| formula | symmetry | measured | theory | remark | elastic stiffness constant C33 [GPa] | elastic stiffness constant C44 [GPa] | elastic stiffness constant C66 [GPa] |
|---|---|---|---|---|---|---|---|
| rutile SnO2 | P42/mnm | C33 = 449.6 GPa (single crystal), C44 = 103.1 GPa (cassiterite (rutile structure), 298 K), C66 = 207.4 GPa (single crystal) | vdW-DF2 | - | 333 | 77.9 | 165 |
| rock-salt NbC | Fm-3m | C44 = 150 GPa (rock salt, single crystal) | PBE+D3 | - | 718 | 175 | 175 |
| rock-salt RbBr | Fm-3m | C44 = 3.8 GPa (cubic, single crystal, 300 K) | vdW-DF2 | - | 36.1 | 3.8 | 3.8 |
| siderite (ferrous carbonate) | - | C33 = 125 GPa (by Brillouin spectroscopy), C44 = 41 GPa (by Brillouin spectroscopy), C66 = 59 GPa (give or take 3, by Brillouin spectroscopy) | DFT-r2SCAN | - | 132 | 39.7 | 53.1 |
| bixbyite yttrium(III) oxide | - | C44 = 74.6 GPa (cubic) | optB86b-vdW | - | 215 | 75.4 | 75.4 |
| manganese metasilicate clinopyroxene | - | - | PBE+D3 | D3 may have made this false | 233 | 52.5 | 39.8 |
| rock salt niobium mononitride | - | C44 = 117 GPa (295 K, neutron scattering) | vdW-DF2 | - | 540 | 56.6 | 56.6 |
| ReO3-type scandium trifluoride | - | - | DFT-r2SCAN | - | 258 | 18.9 | 18.9 |
| mullite-type BiMn₂O₅ | - | - | AM05 | - | 275 | 81.1 | 69.6 |
| alpha-Ti | P63/mmc | C33 = 180.7 GPa (α, hexagonal close-packed, single crystal, 298 K, adiabatic), C44 = 46.7 GPa (hcp), C66 = 35.2 GPa (single crystal) | LAK | - | 213 | 61.4 | 52.1 |
| L12 scandium trialuminide | - | - | BEEF-vdW | - | 186 | 73.8 | 73.8 |
| α-nickel monosulfide | - | - | RPBE | - | 153 | 12.0 | 31.2 |
| zinc-blende AlAs | F-43m | C44 = 57.2 GPa (zinc blende, 300 K) | MS2 | - | 119 | 58.4 | 58.4 |
| dhcp lanthanum | - | - | vdW-DF3-opt2 | - | 59.1 | 15.7 | 17.1 |
| copper indium telluride (CuInTe₂) | #122 | - | r²SCAN+D4 | - | 68.6 | 30.2 | 30.6 |
| wurtzite copper(I) hydride | - | - | r²SCAN+D3 | - | 178 | 38.7 | 37.6 |